When AcNbO4 [I41/a, No. 88] is calculated with DFT-HSE06, the theoretical VBM–CBM gap is 6.14 eV.

We ran DFT-r2SCAN on LiFeAs [Pnma, No. 62] and found that its ΔH_f is -0.43 eV atom⁻¹.

We ran r2SCAN+rVV10 on HoOI [P4/nmm, No. 129] and found that its cell volume per atom is 23.1 Å³/atom.

When Ge2ClF7 [R3m, No. 160] is calculated with r2SCAN+D4, the cell volume per atom is 18.2 Å³/atom.

We ran DFT-HSE06 on NaRhF6 [I-4m2] and found that its maximum local magnetic moment is 1.05 μB, its saturation magnetisation μ_0M_s is 0.00 T and its magnetic energy difference ΔE = E_other − E_FM (lowest-energy other order) is -3 meV per magnetic atom.

When LaFe3N4 [I-42m, No. 121] is calculated with DFT-r2SCAN, the magnetic moment is 0.00 μB/atom.

We ran PBEsol+DMFT at 600 K, paramagnetic on BaFe2O4 [Cmc21, No. 36] (double counting: following, kelvin: 600) and found that its paramagnetic DMFT band gap is 4.1 eV, its DMFT long-time local moment along one axis in the paramagnetic state, maximum over sites is 4.6 μB and its maximum instantaneous local moment along a single axis (DMFT) is 4.67 μB.

When GeRuO4 [I41md, No. 109] is calculated with DFT-r2SCAN, the ρ is 6.60 g/cm³ and the E_coh per atom is 5.09 eV atom⁻¹.

We ran DFT-r2SCAN on TiO2 [C2/m, No. 12] and found that its ρ is 3.74 g/cm³, its formation energy ΔE_cp relative to the most competing phases is 64 meV/atom and its E_coh per atom is 6.72 eV atom⁻¹. In experiments on TiO2 (rutile, P42/mnm), the density is 4.24 g/cm³ (specific gravity) and the cohesive energy is 6.6 eV per atom.

When L10 NiPd is calculated with DFT-PBE, the ρ is 10.34 g/cm³, the formation energy ΔE_cp relative to the most competing phases is 30 meV/atom, the E_coh per atom is 4.20 eV atom⁻¹ and the density of states at the Fermi level is 1.74 per eV per atom.

When Hf5Sn2Se12 [R-3m, No. 166] is calculated with DFT-HSE06, the theoretical VBM–CBM gap is 0.87 eV.

We ran DFT-HSE06 on LiLa2FeO6 [R-3, No. 148] and found that its ΔH_f is -2.54 eV atom⁻¹.

We ran DFT-r2SCAN on HfCrSi [Pnma, No. 62] and found that its magnetic moment is 0.00 μB/atom.

When PbICl [Pnma, No. 62] is calculated with DD-RSH-CAM with spin-orbit coupling, the theoretical VBM–CBM gap is 3.19 eV.

When Li4BiSe2I3 [P3m1, No. 156] is calculated with DFT-HSE06, the theoretical lowest direct bandgap is 1.80 eV.

We ran r2SCAN+D4 on ZnCN2 [Cm, No. 8] and found that its ΔH_f is -0.13 eV atom⁻¹.

We ran DFT-PBE on Cs2AuSn2 [I-4] and found that its ρ is 5.01 g/cm³ and its E_coh per atom is 2.46 eV atom⁻¹.

When RbKNaSb [F-43m, No. 216] is calculated with r2SCAN+rVV10, the theoretical VBM–CBM gap is 1.40 eV.

When Sr2Fe3O3S2 [Pbam] is calculated with DFT-r2SCAN, the cell volume per atom is 14.9 Å³/atom.

We ran DFT-PBE on Ba5PtTlGe [Fmmm, No. 69] and found that its ρ is 6.05 g/cm³, its formation energy ΔE_cp relative to the most competing phases is 18 meV/atom, its E_coh per atom is 3.10 eV atom⁻¹ and its density of states at the Fermi level is 0.73 per eV per atom.

We ran r2SCAN+rVV10 on ThSeS [Pnma] and found that its cell volume per atom is 23.6 Å³/atom.

When half-Heusler TiPtSn [F-43m] is calculated with DFT-HSE06, the theoretical lowest direct bandgap is 2.20 eV.

We ran DFT-r2SCAN on zinc-blende FeAs and found that its cell volume per atom is 21.1 Å³/atom. Experiment gives FeAs (Pnma) a volume of 13.81 Å³/atom (diffraction).

When TlAlS2 [C2/c, No. 15] is calculated with DFT-PBE, the cell volume per atom is 28.6 Å³/atom.